Q: What does vdW-DF-cx give for intermetallic Sc5Co4Ni [P4/mmm] (uniaxial strain ∥ [100]: +2.4%)?
A: The magnetization M is 0.10 μ_B/atom.

Q: What does MACE-MPA-0 (machine-learned potential) give for intermetallic V5Pd [Cmmm]?
A: The wavenumber of the lowest-lying optical phonon at the Brillouin zone centre (negative if imaginary) is 110.5 cm-1.

Q: What does Stillinger-Weber (force field) give for cubic HgTe [F-43m] (pressure: 8 GPa)?
A: The average volume per atom is 28.9 Å³ per atom.
When HgTe (F-43m) at ambient pressure is measured, the volume is 33.50 Å³/atom (diffraction).

Task: estimate the v2-sregTM result for intermetallic Ag2In [Cmcm].
Answer: density of states within about 0.2 eV of the Fermi energy 0.277 states/eV per atom

Q: What does PBEsol give for Ba8PdPtP2 (barium palladium platinum phosphide) [C2/m]?
A: The formation energy from the elements is -0.64 eV per atom.

Task: estimate the GAM result for Al5N2As3 [R3m].
Answer: formation energy from the elements 0.30 eV per atom

Q: What does WC give for Rh2Sb [Fm-3m]?
A: The density of states within about 0.2 eV of the Fermi energy is 0.417 states/eV per atom and the average electron speed at the Fermi level is 7.085 10⁵ m/s.

Task: estimate the rVV10 result for Y2H2SeS3 [Pm] (+1.5% uniaxial strain along [010]).
Answer: calculated band-gap energy 1.93 eV